{"formula": "In12P6BiSb4As", "sg": "Cm, No. 8", "xc": "PBEsol", "ΔHf [eV per atom]": -0.08}
{"formula": "Bi2Ge2O7", "sg": "Fd-3m, No. 227", "xc": "PBE", "ΔHf [eV per atom]": -1.42}
{"formula": "rosiaite-type calcium metaantimonate", "xc": "PBE", "ΔHf [eV per atom]": -1.85}
{"formula": "Sn2PbGe3Se6", "case": "freestanding sheet", "xc": "PBEsol", "ΔHf [eV per atom]": -0.24}
{"formula": "RbKW2O6", "sg": "Fm-3m, No. 225", "xc": "r2SCAN", "ΔHf [eV per atom]": -2.27}
{"formula": "CoAgAl4", "sg": "R-3m", "xc": "PBE", "ΔHf [eV per atom]": -0.18}
{"formula": "HfWO5", "sg": "Pmma, No. 51", "xc": "rVV10", "remark": "doubtful: it includes the strain energy of another functional's geometry", "ΔHf [eV per atom]": -2.83}
{"formula": "Sn4GeC3", "sg": "P-43m", "xc": "PBEsol", "ΔHf [eV per atom]": 0.78}
{"formula": "GaB2N3", "sg": "Imm2, No. 44", "xc": "PBEsol", "ΔHf [eV per atom]": -0.92}
{"formula": "Zn3CoBr8", "case": "freestanding sheet", "xc": "r2SCAN", "ΔHf [eV per atom]": -1.01}
{"formula": "HYO2", "sg": "Pmn2_1, No. 31", "xc": "rSCAN", "remark": "doubtful: it includes the strain energy of another functional's geometry", "ΔHf [eV per atom]": -2.86}
{"formula": "alpha-quartz beryllium difluoride", "sg": "P3_121, No. 152", "measured": "formation enthalpy = -1026.8 kJ/mol (quartz type, 298 K)", "xc": "PBEsol", "ΔHf [eV per atom]": -3.26}
{"formula": "Y4P3S", "sg": "Pm-3m, No. 221", "xc": "PBE", "ΔHf [eV per atom]": -1.81}
{"formula": "HfZrV2S8", "sg": "C2/m, No. 12", "xc": "r2SCAN", "remark": "doubtful: it includes the strain energy of another functional's geometry", "ΔHf [eV per atom]": -1.33}
{"formula": "In3GaTe2Se2", "sg": "P3m1, No. 156", "xc": "r2SCAN", "remark": "doubtful: it includes the strain energy of another functional's geometry", "ΔHf [eV per atom]": -0.54}
{"formula": "GaB5Sb5As", "sg": "Cm, No. 8", "xc": "r2SCAN", "ΔHf [eV per atom]": 0.28}
{"formula": "TaMoSe4", "sg": "Pmmn, No. 59", "xc": "PET-OMAD-S (machine-learned potential)", "remark": "doubtful: it includes the strain energy of another functional's geometry", "ΔHf [eV per atom]": -0.78}
{"formula": "In2TeSe", "sg": "R3m, No. 160", "case": "freestanding sheet, 1 layer", "xc": "PBE+D4", "remark": "doubtful: it includes the strain energy of another functional's geometry", "ΔHf [eV per atom]": -0.28}
{"formula": "Pt3In5Ga", "sg": "I-4m2, No. 119", "xc": "PET-OMat-S (machine-learned potential)", "ΔHf [eV per atom]": -0.49}
{"formula": "TiMo", "sg": "Cmmm, No. 65", "xc": "PBE", "remark": "doubtful: it includes the strain energy of another functional's geometry", "ΔHf [eV per atom]": -0.07}
{"formula": "LiZnNbO4", "sg": "P4122", "xc": "PBE", "remark": "doubtful: it includes the strain energy of another functional's geometry", "ΔHf [eV per atom]": -2.22}
{"formula": "ZrMoN2", "sg": "P-6m2, No. 187", "xc": "PBE", "ΔHf [eV per atom]": -0.91}
{"formula": "tetra-auricupride (AuCu)", "measured": "formation enthalpy = -18 kJ/mol (at 320 K, by liquid tin solution calorimetry)", "xc": "PBE", "remark": "doubtful: it includes the strain energy of another functional's geometry", "ΔHf [eV per atom]": -0.02}
{"formula": "In8Te3Se3S2", "sg": "P3m1, No. 156", "xc": "MACE-MPA-0+D3(BJ) (machine-learned potential)", "ΔHf [eV per atom]": -0.42}
{"formula": "SnSi2Ge2", "sg": "Cm, No. 8", "xc": "r2SCAN", "ΔHf [eV per atom]": 0.07}
{"formula": "ilmenite-type NaNbO3", "sg": "R-3", "measured": "NaNbO3 (orthorhombic perovskite, Pbcm): formation enthalpy = -1299 kJ/mol (powder, 298 K, oxide melt solution calorimetry with thermochemical cycle)", "xc": "r2SCAN+D3(BJ)", "ΔHf [eV per atom]": -2.76}
{"formula": "ZrTi2Si3O12", "sg": "P1, No. 1", "xc": "r2SCAN", "remark": "doubtful: it includes the strain energy of another functional's geometry", "ΔHf [eV per atom]": -3.16}
{"formula": "hexagonal lutetium sesquioxide", "measured": "Lu2O3 (Ia-3): formation enthalpy = -1878.2 kJ/mol (298.15 K)", "xc": "LDA", "remark": "doubtful: it includes the strain energy of another functional's geometry", "ΔHf [eV per atom]": -3.88}
{"formula": "CdBiO2Cl", "sg": "P2_1/m, No. 11", "xc": "r2SCAN+D3(BJ)-ATM", "ΔHf [eV per atom]": -1.42}
{"formula": "dichromium carbide", "sg": "P-3m1, No. 164", "xc": "PBEsol", "ΔHf [eV per atom]": -0.12}
{"formula": "AlNbN2Br2", "sg": "Pm", "xc": "SevenNet-l3i5 (machine-learned potential)", "remark": "doubtful: it includes the strain energy of another functional's geometry", "ΔHf [eV per atom]": -0.80}
{"formula": "CoAuAgGa", "sg": "P4mm, No. 99", "xc": "PBEsol", "ΔHf [eV per atom]": -0.02}